Simulation summary

* Ba2EuGd4O9 in R3: PBE+U volume per atom 17.7 Å^3/atom
* quartz-type GeO2: LAK volume per atom 13.7 Å^3/atom; vs experimental value: volume = 13.53 Å³/atom (diffraction)
* CdCl2 in R-3m, -1% uniaxial strain along [11-20]: DFT-LDA volume per atom 22.9 Å^3/atom; vs experimental value: unstrained CdCl2 (R-3m): volume = 24.94 Å³/atom (diffraction)
* Zn6S5Se in P3m1: DFT (PBE) volume per atom 20.7 Å^3/atom